Simulation summary

formula, space group, case, experiment, method, mean atomic volume [A^3/atom]
HgGa₂S₄, C2, -, HgGa2S4 (I-4): volume 22.21 Å³/atom (diffraction), PET-MAD-S 1.6+D3(BJ) (machine-learned potential), 22.4
GeSi7, R3, -, -, PET-OMat-S (machine-learned potential), 18.8
InAg₇Se₄, C2/m, -, -, LDA, 21.3
PdCd₃, Pm3̄m, -, -, CHGNet 0.3.0 (machine-learned potential), 19.3
W₃Mo₅N₈, Pmm2, ordered Pmm2 structure with 44% unlike-atom pairs, -, LDA, 9.7
MgCdZn₂O₄, Cm, "biaxial ε_∥ = +1%, (001) plane", -, MACE-MPA-0 (machine-learned potential), 13.5
Pb₂ZrSnO₆, I4/m, -, -, r²SCAN, 13.8
In₅GaN₆, P31m, +2% axial strain in the [11̄00] direction, -, GFN1-xTB (tight binding), 16.6
SnMoSe₄, P3̄m1, -, -, PBE+D3(BJ), 22.1
Ti3VO6, Pm, -1% uniaxial strain along [010], -, GGA-PBEsol, 10.4
Heusler Rh2MnSn, Fm-3m, -, volume 15.20 Å³/atom (diffraction), PET-OMat-S (machine-learned potential), 15.6
VNb, P2₁/m, -, -, GGA-PBEsol, 15.3
Pb₂SSe, R3̄m, -, -, PET-MAD-S 1.6 (machine-learned potential), 28.1
Cs₆ZnSnS₆, Cm, "biaxial ε_∥ = +2.4%, (100) plane", -, GGA-PBEsol, 36.4
Al, Fm3̄m, -, volume 16.41 Å³/atom (diffraction), GGA-PBE, 16.6
BaCaZr₂O₆, Amm2, -, -, SevenNet-l3i5 (machine-learned potential), 15.1